Computed values

| Formula | Symmetry | System | observed | Theory | Result |
|---|---|---|---|---|---|
| tetragonal LiPd₄InGe | No. 123 | - | - | r2SCAN meta-GGA | net spin moment 0.00 μB per atom |
| hexagonal PbZrCl₂ | No. 187 | - | - | r2SCAN+rVV10 | transparency bandwidth above the lowest plasmon energy 0.00 eV; spectral width of the hyperbolic region 2.41 eV; chroma C* 17; L* 67; color coordinate a* 9; CIE b* -14 |
| TlSbS2 | C2/c | - | - | DFT (PBE) | ΔEf -0.34 eV atom⁻¹ |
| cubic spinel ZnGa₂O₄ | - | - | - | HSE06 hybrid DFT | calculated minimum vertical gap between the valence and conduction bands 4.61 eV |
| orthorhombic Ca₂In | No. 62 | - | - | r2SCAN+rVV10 | ΔEf -0.47 eV atom⁻¹ |
| K2O | Pnma | - | - | HSE06+D3 | net spin moment 0.00 μB per atom |
| triclinic Hf₃Cl₁₀ | No. 2 | - | - | r2SCAN, of the electrons alone, at long wavelengths | double refraction 0.862; optical index n 2.031 |
| trigonal K₂LiWSb₃O₁₂ | No. 149 | temperature: 300 | - | Boltzmann equation in r2SCAN | average lattice thermal conductivity at 300 K from the Boltzmann transport equation with r2SCAN 2.55 W/mK |
| monoclinic Ga(NH₃)₂Cl₃ | No. 12 | - | - | r2SCAN+D4 | theoretical density 2.35 g/cm3; energy relative to competing phases 21 meV/atom |
| rhombohedral BiZr₃F₁₅ | No. 160 | - | - | r2SCAN meta-GGA | theoretical density 4.76 g/cm3; energy relative to competing phases 21 meV/atom; crystal binding energy relative to isolated atoms 5.43 eV atom⁻¹ |
| SrZn2Sb2 | P-3m1 | - | - | r2SCAN meta-GGA | net spin moment 0.00 μB per atom |
| monoclinic NaZnInTe₃ | No. 9 | - | - | r2SCAN meta-GGA | ΔEf -0.67 eV atom⁻¹ |
| triclinic Rb₃(NO₂)Br₂ | No. 1 | - | - | r2SCAN+rVV10 | theoretical density 3.21 g/cm3; energy relative to competing phases 19 meV/atom; crystal binding energy relative to isolated atoms 3.49 eV atom⁻¹ |
| monoclinic CsUNbO₆ | No. 14 | - | - | r2SCAN meta-GGA | theoretical density 5.43 g/cm3; energy relative to competing phases -21 meV/atom; crystal binding energy relative to isolated atoms 6.32 eV atom⁻¹ |
| orthorhombic LaPt | No. 62 | - | - | r2SCAN meta-GGA | atomic volume 25.2 A^3/atom |
| hexagonal Li₃Sc₃AlGe₂ | No. 189 | - | - | r2SCAN meta-GGA | ΔEf -0.57 eV atom⁻¹ |
| tetragonal Th₂COCl₂ | No. 115 | temperature: 300 | - | Boltzmann equation in PET-MAD, on a structure that the potential relaxed and DFT didn't | mean lattice thermal conductivity κL at 300 K (BTE, machine learning potential) 3.99 W/mK; largest principal value of the lattice thermal conductivity tensor at 300 K (machine learning interatomic potential, phonon BTE) 5.38 W/mK; Boltzmann-transport lattice thermal conductivity κl along the poorest-conducting direction at 300 K from a machine-learned force field 1.22 W/mK; κL anisotropy (max/min) at 300 K from the phonon BTE with an ML potential 4.41; isotropic average of κl at 300 K in the absence of isotopic disorder (MLFF-based Boltzmann transport calculation) 4.01 W/mK; MLIP-predicted mean relative line width of the phonon modes at 300 K from the Peierls-Boltzmann equation 2.3 % |
| tetragonal Zn₄BAsO₄ | No. 82 | - | - | r2SCAN meta-GGA | net spin moment 0.00 μB per atom |
| tetragonal SrPdGe₃ | No. 107 | - | - | r2SCAN with the coupling to phonons | linear specific heat coefficient at the r2SCAN level 5.79 mJ/(mol K²) |
| tetragonal NaMgAs | No. 129 | - | - | r2SCAN with spin-orbit coupling | VB-edge spin splitting Δv from r2SCAN 0.000 meV; αR (VBM, r2SCAN) 0.00 eV Å; CBM spin splitting (r2SCAN) 0.000 meV; Rashba coupling strength αR at the bottom of the conduction band in r2SCAN 0.00 eV Å; valence-band-edge valley splitting calculated with r²SCAN 0.000 meV |
| BaMgSbH | P4/nmm | - | - | r2SCAN meta-GGA | ΔEf -0.89 eV atom⁻¹ |
| zincblende AlN | - | carriers: holes | - | PBEsol, with the gap widened to HSE06's | ε∞ (scissor-corrected to the HSE06 gap) 4.1; static permittivity εs (HSE06-corrected band gap) 7.8 |
| cubic PbIn₂S₄ | No. 227 | - | - | r2SCAN+rVV10 | effective mass of electrons 0.48 m0 |
| ilmenite-type NaBiO₃ | - | - | - | r2SCAN meta-GGA | bulk elastic modulus 68 GPa |
| cubic SrPtP | No. 198 | - | - | r2SCAN meta-GGA | theoretical density 7.96 g/cm3; energy relative to competing phases -121 meV/atom; crystal binding energy relative to isolated atoms 4.88 eV atom⁻¹; total DOS at the Fermi energy 0.23 per eV per atom |
| hexagonal Bi₂Ti₂Po₂S₃ | No. 187 | wavelength: 633, thickness: 10 | - | r2SCAN, for the best-conducting or the mean polarisation | lowest plasmon energy for the most conductive or the average polarisation 6.19 eV |
| tetragonal PdO | P42/mmc | - | volume 12.23 Å³/atom (diffraction) | PBEsol, at 300 K with vibrations | finite-temperature volume V at 300 K (DFT-PBEsol, vibrations included) 12.41 A^3/atom |
| AlTh2SiN5 | Ima2 | - | - | r2SCAN meta-GGA | ΔEf -1.64 eV atom⁻¹ |
| tetragonal CsLaTiO₄ | No. 129 | - | - | r2SCAN meta-GGA | theoretical density 5.51 g/cm3; energy relative to competing phases 62 meV/atom; crystal binding energy relative to isolated atoms 6.11 eV atom⁻¹ |
| monoclinic BiGaBr₄ | No. 12 | - | - | r2SCAN+D4 | ΔEf -0.76 eV atom⁻¹ |
| trigonal Ti₃NbAu₂C₂ | No. 156 | - | - | r2SCAN meta-GGA | ΔEf -0.67 eV atom⁻¹ |
| tetragonal Na₈PdBi₇Sb₂ | No. 123 | - | - | r2SCAN+rVV10, for the best-conducting or the mean polarisation | lowest plasmon energy for the most conductive or the average polarisation 3.66 eV |